First-principles data

crystal  space group  system  functional  remark  result  expt.
BaInSnH  P3m1, trigonal  -  SevenNet-l3i5 (machine-learned potential)  -  bulk modulus B0 33 GPa  -
NbFe2Pt  P4/mmm, tetragonal  -  PBEsol  -  cell volume per atom 13.2 Å³ per atom  -
Zr4Ag  I4/mmm, tetragonal  -  r²SCAN  -  a-axis length 3.200 Å; cell length c 21.43 Å; mass per unit volume 7.155 g/cm³; average distance from each atom to its closest neighbor 3.081 Å; mean Zr–neighbor distance (12 nearest neighbors) 3.161 Å  -
SrZnIn2Pb  I4mm  -  HSE06  doubtful: it includes the strain energy of another functional's geometry  ΔEf -0.29 eV/atom  -
Hf4IrNi2Zn  R-3m, rhombohedral  -  MACE-MPA-0 (machine-learned potential)  -  elastic tensor component C44 26.58 GPa; frequency of the highest optical mode at Γ in the computed cell 165.0 cm⁻¹; Poisson's ratio (Voigt–Reuss–Hill average) 0.384; longitudinal sound velocity vl (polycrystalline) 3.847 km/s; transverse sound velocity vt of the polycrystalline aggregate 1.671 km/s; elastic Debye temperature θD 217.1 K  -
ErPS4  I41/amd, tetragonal  -  r²SCAN  -  cell volume per atom 23.3 Å³ per atom  ErPS4 (I41/acd): volume 22.22 Å³/atom (diffraction)
TlKS  Pnma  -  PBEsol  -  hole effective mass (harmonic mean over directions) 2.342 m_0  -
Pd6SnPb  Fm-3m  1 + 1 superlattice  r²SCAN  -  cell volume per atom 16.4 Å³ per atom  -
TiPd2  I4/mmm, tetragonal  -  optPBE-vdW  -  DOS within ~0.4 eV of EF 0.666 states/eV per atom  -
ZrTe  P-6m2  -  r²SCAN  -  cell volume per atom 24.3 Å³ per atom  volume 23.63 Å³/atom (diffraction)
Ag4SbBi  F-43m, cubic  -  r²SCAN  -  cell volume per atom 21.2 Å³ per atom  -
MgAlGaSe4  P222, orthorhombic  3 + 3 superlattice  PET-OMAD-S (machine-learned potential)  -  ΔEf -0.84 eV/atom  -
LiLaCu2P2  P-3m1  -  AM05  -  ΔEf -0.84 eV/atom  -
KNaCu2Se2  P-3m1  -  optB88-vdW  -  elastic tensor component C44 17.46 GPa; frequency of the highest optical mode at Γ in the computed cell 208.5 cm⁻¹; Poisson's ratio (Voigt–Reuss–Hill average) 0.261; longitudinal sound velocity vl (polycrystalline) 4.076 km/s; transverse sound velocity vt of the polycrystalline aggregate 2.319 km/s; elastic Debye temperature θD 273.5 K  -
Y4AlGaSn4  Pmmn  2 + 2 superlattice  PET-OMat-S (machine-learned potential)  -  bulk modulus B0 63 GPa  -
Fe6Sc2N  P4/mmm, tetragonal  -  r²SCAN  -  DOS within ~0.4 eV of EF 0.514 states/eV per atom; electron spin polarization in an energy window around EF -54.81 %; max. atomic spin moment ms 2.429 Bohr magnetons  -
Zr4RhCu  Cmmm  -  WC  -  DOS within ~0.4 eV of EF 0.692 states/eV per atom  -
Ti2Zn3Rh3  R-3m  1 + 1 superlattice  PBEsol  -  ΔEf -0.43 eV/atom  -
SnHgSe2  -  sheet, two layers, parallel, Se over a hollow  r2SCAN+D3(BJ)  doubtful  ionisation energy 4.24 eV  -
V4MnCrAl2  P-4m2, tetragonal  1 + 1 superlattice  PBEsol  -  ΔEf -0.18 eV/atom  -
Zr2WSiGe  Pmc21  2 + 2 superlattice  PET-MAD-S 1.6 (machine-learned potential)  -  cell volume per atom 17.3 Å³ per atom  -
Rb2CuAuC4  P4/mmm, tetragonal  1 + 1 superlattice  PBEsol  -  electron band mass 0.43 m_0  -
ordered Ba0.5Ca0.5CuAs0.5Sb0.5  Pmm2, orthorhombic  2 + 2 superlattice  r²SCAN  -  mean Ba–neighbor distance (12 nearest neighbors) 3.404 Å  -
KBrF  I4/mmm, tetragonal  -  r²SCAN  -  cell volume per atom 23.8 Å³ per atom  -
In2GaAlSb2As2  Cm  2 + 2 superlattice  LDA  -  cell volume per atom 28.0 Å³ per atom  -
ZrNbAl  P4/nmm  -  SCAN  -  calculated bandgap energy 0.00 eV  -
CoRuCuAl2  P4mm, tetragonal  1 + 1 superlattice  HSE06  -  calculated bandgap energy 0.00 eV  -
Ba2SrMgSe2S2  Pm  3 + 3 superlattice  HSE06  -  calculated bandgap energy 2.69 eV  -
ordered Mg0.5Zn0.25Cd0.25S0.25Se0.75  Cm, monoclinic  2 + 2 superlattice  PET-OMAD-S (machine-learned potential)  -  cell volume per atom 24.7 Å³ per atom  -
Ta4Al3Si3  P2/m, monoclinic  1 + 1 superlattice  PET-OMat-S (machine-learned potential)  -  cell volume per atom 15.8 Å³ per atom  -
Hf2AuAl  I4/mmm, tetragonal  -  SOGGA  -  cell volume per atom 18.1 Å³ per atom  -
ordered BaGa3Si0.5Ge0.5  Aem2, orthorhombic  2 + 2 superlattice  PET-MAD-S 1.6 (machine-learned potential)  -  cell volume per atom 22.2 Å³ per atom  -